Formula; Space group; Case; Functional; Remark; Result; experiment
rhombohedral Cr₂O₃; R3̄c; at p = 7.5 GPa; DFT (PBE); -; "lattice constant a 4.880 Å; lattice constant c 13.71 Å; density 5.355 g/cm³; mean distance to the nearest neighbour 1.944 Å; shortest distance from O to its first shell of neighbours 1.944 Å; longest distance from O to its first shell of neighbours 2.009 Å"; "Cr2O3 (R-3c) at ambient pressure: density = 5.22 g/cm³ (296 K, bulk); Cr2O3 (corundum, R-3c) at ambient pressure: a = 4.959 Å (298 K)"
monoclinic TaBiBa₂O₆; -; -; DFT (PBE); -; "lattice constant a 10.53 Å; lattice constant b 6.093 Å; lattice constant c 6.152 Å; density 7.835 g/cm³; mean distance to the nearest neighbour 2.185 Å; β of the conventional cell 125.2 °"; -
cubic SiO₂; Fd3̄m; (111)-plane biaxial strain: -0.5%; non-SCC DFTB (tight binding); without LO-TO splitting; top optical phonon 1289 cm-1; unstrained SiO2 (P42/mnm): highest zone-centre phonon = 966.2 cm⁻¹ (Raman)
monoclinic InCu₂ScO₄; P2/m; -; DFT (PBEsol); -; "shortest distance from O to its first shell of neighbours 1.817 Å; longest distance from O to its first shell of neighbours 1.824 Å"; -
Y2PF3; Cmmm; at 2 GPa; r2SCAN meta-GGA; doubtful: two programs disagree under PBEsol; lowest optical phonon at the zone centre (negative if imaginary) -57.58 cm⁻¹; -
trigonal SiGe; P3m1; -; Tersoff (force field); -; volume 21.3 Å³/atom; -
tetragonal GaCuRuCr; P4mm; at p = 12 GPa; DFT (PBEsol); -; "density of states within about 0.4 eV of the Fermi level 0.702 states/eV per atom; largest spin moment on one atom 3.046 μB"; -
bcc Co; -; -; PET-OMat-S (machine-learned potential); -; volume 11.0 Å³/atom; Co (Fm-3m): volume = 11.13 Å³/atom (291 K, diffraction)
SiSn; P-3m1; -; r²SCAN+rVV10; -; density of states within about 0.2 eV of the Fermi level 0.234 states/eV per atom; -
cubic WGeO₄; P2₁3; -; r2SCAN meta-GGA; doubtful; energy relative to the Pnna structure 57.15 meV/atom; -
orthorhombic MnIrO₄; Cmmm; -; PET-OMat-S (machine-learned potential); "not the ground state; without LO-TO splitting"; top optical phonon 623 cm-1; -
ZrO2; Pca21; +1.6% uniaxial strain along [001]; DFT (PBE); -; "lowest optical phonon at the zone centre (negative if imaginary) 114.7 cm⁻¹; mean electronic relative permittivity 5.458; long-wavelength refractive index (mean over directions) 2.336"; unstrained ZrO2 (phase not stated): electronic permittivity = 4.84, refractive index = 2.13